Computed values

At the DFT (r2SCAN) level, TiIr2Zn (space group Fm-3m) shows a volume of 14.1 Å³ per atom. According to DFT (r2SCAN), monoclinic IrMgPm (space group #11) has a volume of 21.3 Å³ per atom. According to r²SCAN+U, double perovskite MoNiBa$_{2}$O$_{6}$ (space group #225) has a volume of 13.1 Å³ per atom. In the lab, MoNiBa2O6 (Fm-3m) shows a volume of 13.03 Å³/atom (diffraction). According to r²SCAN+rVV10, orthorhombic beryllium selenate (space group #20) has a volume of 11.9 Å³ per atom. At the DFT (r2SCAN) level, GaZr4N3 (space group P63/mmc) shows a volume of 14.1 Å³ per atom. According to r²SCAN+rVV10, Pb7Bi4Te11Se2 (space group C2/m) has a volume of 33.9 Å³ per atom. According to r²SCAN+rVV10, Y3Pd7Au2 (space group P4/mmm) has a volume of 17.3 Å³ per atom. At the DFT-PBEsol level, cubic RhAlSr$_{2}$O$_{6}$ (space group #225) shows a volume of 11.2 Å³ per atom. According to DFT (r2SCAN), rhombohedral Pt$_{2}$Fe$_{6}$YbBaSb$_{24}$ (space group #148) has a volume of 23.0 Å³ per atom. At the r²SCANh level, triclinic MgGaC$_{2}$N$_{4}$F (space group #2) shows a volume of 11.6 Å³ per atom. At the r²SCAN+rVV10 level, orthorhombic TaAg$_{3}$Se$_{2}$S$_{2}$ (space group #31) shows a volume of 24.5 Å³ per atom. At the DFT (r2SCAN) level, orthorhombic Hg$_{3}$Cs$_{2}$Sb (space group #69) shows a volume of 40.7 Å³ per atom. At the DFT (r2SCAN) level, Re14RuOs (space group P3m1) shows a volume of 14.6 Å³ per atom. At the DFT-PBEsol level, tetragonal Ru$_{3}$HfScDy (space group #99) shows a volume of 17.0 Å³ per atom. According to DFT (r2SCAN), tetragonal ZnIr$_{2}$Ni (space group #139) has a volume of 13.2 Å³ per atom. At the rev-vdW-DF2 level, triclinic Hg$_{2}$S$_{2}$O$_{6}$ (space group #2) shows a volume of 16.2 Å³ per atom.